Q: What does r2SCAN meta-GGA give for a (10-10)-oriented AlCu3Ti2 surface (space group P6_3/mmc, no. 194)?
A: The surface energy σ is 1.97 J m⁻².

Q: What does r2SCAN meta-GGA give for Cu2Be2GeO5 (space group P21/m)?
A: The mass density is 5.46 g/cm^3, the energy above the convex hull of competing phases is 70 meV/atom and the cohesive energy per atom is 5.18 eV/atom.

Task: estimate the HSE06 hybrid DFT result for MoGaO3 (space group R-3, no. 148).
Answer: highest magnetic moment on any atom 1.74 μB and saturation magnetization 0.65 T

Q: What does r2SCAN meta-GGA give for the (110) surface of Ti2TcO6 (space group Pnnm)?
A: The surface energy σ is 1.16 J m⁻².

Task: estimate the r2SCAN meta-GGA result for Au4SrS3 (space group P4/nmm, no. 129).
Answer: mean atomic volume 25.1 Å³/atom

Q: What does r2SCAN meta-GGA give for Co4ZrHfSi2 (space group P3m1, no. 156)?
A: The bulk modulus is 216 GPa.

Task: estimate the r2SCAN meta-GGA result for ZrCuO3 (space group P2_1, no. 4).
Answer: mean atomic volume 11.2 Å³/atom

Task: estimate the DFT (PBEsol) result for Nb2Mn3Sn (space group P63/mmc).
Answer: magnetic moment 0.00 μB/atom

Task: estimate the r2SCAN meta-GGA result for Ru2VB (space group P6_3/mmc, no. 194).
Answer: highest magnetic moment on any atom 1.48 μB, saturation magnetization 0.37 T, abs(P(E_F)) 8 % and ferromagnetic stabilization energy relative to the lowest competing magnetic order 43 meV per magnetic atom

Q: What does r2SCAN meta-GGA give for GaMn4CrV2 (space group I4/mmm, no. 139)?
A: The mass density is 6.65 g/cm^3, the energy above the convex hull of competing phases is 7 meV/atom, the cohesive energy per atom is 3.78 eV/atom and the total density of states (TDOS) at E_F is 0.28 per eV per atom.

Q: What does r2SCAN meta-GGA give for SnAg2SrO4 (space group C2/c, no. 15)?
A: The mass density is 6.21 g/cm^3, the energy above the convex hull of competing phases is 56 meV/atom and the cohesive energy per atom is 4.32 eV/atom.

Q: What does DFT (PBEsol) give for Pd2Co2Te (space group Fdd2, no. 43)?
A: The highest magnetic moment on any atom is 1.53 μB, the saturation magnetization is 0.53 T, the abs(P(E_F)) is 71 % and the ferromagnetic stabilization energy relative to the lowest competing magnetic order is 30 meV per magnetic atom.

Task: estimate the r²SCAN+U result for Mg11V5O16 (space group P4/mmm).
Answer: magnetic moment 0.00 μB/atom

Q: What does r2SCAN meta-GGA give for Co2Li3As2Cl (space group I4/mmm, no. 139) (spin polarization neglected)?
A: The mass density is 4.48 g/cm^3, the cohesive energy per atom is 3.48 eV/atom and the total density of states (TDOS) at E_F is 0.562 per eV per atom.

Task: estimate the r2SCAN meta-GGA result for spinel V2LiO4.
Answer: E_form -2.61 eV/atom

Q: What does r²SCAN+rVV10 give for Ba3Li16Te11 (space group P4/mmm, no. 123)?
A: The mass density is 4.17 g/cm^3, the energy above the convex hull of competing phases is 21 meV/atom and the cohesive energy per atom is 3.34 eV/atom.

Q: What does r²SCAN+rVV10 give for SnGe2O5 (space group P-3)?
A: The calculated band gap is 2.27 eV.

Task: estimate the r²SCAN+rVV10 result for Mo3SnSiN5 (space group P1, no. 1).
Answer: magnetic moment 0.00 μB/atom

Q: What does r2SCAN meta-GGA give for SrLaCuN2 (space group Cmcm)?
A: The mean atomic volume is 17.8 Å³/atom.

Q: What does r2SCAN meta-GGA give for GaCoGe2 (space group Cmcm, no. 63)?
A: The magnetic moment is 0.00 μB/atom.

Task: estimate the r2SCAN meta-GGA result for Mg2SnGeP4 (space group I-4).
Answer: bulk modulus 67 GPa

Task: estimate the r2SCAN meta-GGA result for Cr3CuS5 (space group Pna2_1, no. 33).
Answer: mass density 4.14 g/cm^3, energy above the convex hull of competing phases 27 meV/atom and cohesive energy per atom 4.14 eV/atom

Task: estimate the r2SCAN meta-GGA result for CuTi4O2 (space group Cmcm, no. 63).
Answer: magnetic moment 0.00 μB/atom

Task: estimate the r²SCAN+rVV10 result for FeScAlCrTe6 (space group P21/m).
Answer: mean atomic volume 30.1 Å³/atom

Task: estimate the r²SCAN+rVV10 result for CrP (space group Pnma, no. 62).
Answer: E_form -0.58 eV/atom
In experiments on it, the formation enthalpy is -124.2 kJ/mol (298.15 K, chemical vapour transport equilibria).

Q: What does r2SCAN meta-GGA give for TlCdAs (space group Pnma, no. 62)?
A: The mass density is 8.45 g/cm^3, the energy above the convex hull of competing phases is -8 meV/atom and the cohesive energy per atom is 2.15 eV/atom.

Q: What does HSEsol give for PtSO4 (space group P42/m)?
A: The calculated band gap is 4.22 eV.

Q: What does PBEsol+DMFT at 600 K with a fixed double counting give for TiCrN2 (space group R-3m, no. 166)?
A: The smaller of the magnetic-ion shares of the valence and conduction band edge states in DMFT, taken as 0 when no gap exists or a wide band sets it is 0.00 %.

Q: What does r2SCAN meta-GGA give for Ga4Pd7Co (space group P2_1/m, no. 11)?
A: The bulk modulus is 162 GPa.

Task: estimate the an optimally tuned hybrid with spin-orbit coupling result for RbPO3 (space group Cmcm, no. 63).
Answer: calculated band gap 8.61 eV

Task: estimate the DFT (PBEsol) result for MnYC2 (space group Amm2, no. 38).
Answer: E_form -0.30 eV/atom

Q: What does an optimally tuned hybrid (PBE-based) give for NiAs-type BaO?
A: The tuned fraction of short-range exact exchange is 22.6 % and the quadratic spread of the Wannier function used to tune the functional is 1.77 Å².